Compound	Symmetry	Method	Remark	Result	experiment
MgFeScO4	R3m	r2SCAN+U	-	largest atomic moment 3.81 μB; magnetisation 0.00 T; lead of parallel spins over the best other order -209 meV per magnetic atom	-
CaRuIr	Imma	r2SCAN	-	largest atomic moment 1.05 μB; magnetisation 0.29 T; size of the spin polarisation at Fermi level 15 %; lead of parallel spins over the best other order 8 meV per magnetic atom	-
CuTaVO6	P21/c	r2SCAN	-	largest atomic moment 0.69 μB; magnetisation 0.00 T; lead of parallel spins over the best other order -1 meV per magnetic atom	-
Mn2Fe3Al3	C2/m	r2SCAN	-	largest atomic moment 2.89 μB; magnetisation 1.45 T; size of the spin polarisation at Fermi level 35 %; lead of parallel spins over the best other order 47 meV per magnetic atom	-
YCrWO6	P312	r2SCAN	the magnetic order is undecided	largest atomic moment 2.39 μB; magnetisation 0.00 T; lead of parallel spins over the best other order 0.0 meV per magnetic atom	-
La3Mg	P4/mmm	r2SCAN	-	largest atomic moment 0.25 μB; magnetisation 0.00 T; size of the spin polarisation at Fermi level 0.00 %	-
LaGd4Y3O8Te2F4	P4mm	r2SCAN	-	largest atomic moment 6.85 μB; magnetisation 0.00 T; lead of parallel spins over the best other order -3 meV per magnetic atom	-
CsCl-type HfCo	-	PBEsol	the magnetic order is undecided	largest atomic moment 0.61 μB; magnetisation 0.21 T; size of the spin polarisation at Fermi level 19 %; lead of parallel spins over the best other order 1 meV per magnetic atom	-
RhO2	Pbcn	r2SCAN+rVV10	-	largest atomic moment 0.44 μB; magnetisation 0.38 T; size of the spin polarisation at Fermi level 53 %; lead of parallel spins over the best other order 33 meV per magnetic atom	-
MnNiAl2	P4/mmm	r2SCAN	-	largest atomic moment 3.00 μB; magnetisation 0.65 T; size of the spin polarisation at Fermi level 7 %; lead of parallel spins over the best other order 12 meV per magnetic atom	Ni0.5Mn0.5Al (alloy, Pm-3m): saturation moment per atom 0.385 μB (4 K, vibrating sample magnetometry)
LuCoH3	Cmcm	r2SCAN	-	largest atomic moment 0.98 μB; magnetisation 0.00 T; lead of parallel spins over the best other order -108 meV per magnetic atom	-
L10 MnPd	-	r2SCAN	-	largest atomic moment 4.12 μB; magnetisation 0.00 T; size of the spin polarisation at Fermi level 0.00 %; lead of parallel spins over the best other order -170 meV per magnetic atom	MnPd (CuAuI type, P4/mmm): ordered moment 4.4 μB (for Mn, 298 K, neutron diffraction)
Mg2MnF6	P42/mnm	r2SCAN+U	the magnetic order is undecided	largest atomic moment 4.25 μB; magnetisation 0.56 T; lead of parallel spins over the best other order 0.0 meV per magnetic atom	-
Co5Pt2	C2/m	r2SCAN	-	largest atomic moment 2.07 μB; magnetisation 1.40 T; size of the spin polarisation at Fermi level 66 %; lead of parallel spins over the best other order 88 meV per magnetic atom	-
Fe5AlS8	F-43m	r2SCAN	-	largest atomic moment 3.58 μB; magnetisation 0.61 T; size of the spin polarisation at Fermi level 96 %	-
Cu2ZnPtO4	Cmmm	r2SCAN+U	-	largest atomic moment 0.61 μB; magnetisation 0.00 T; lead of parallel spins over the best other order -14 meV per magnetic atom	-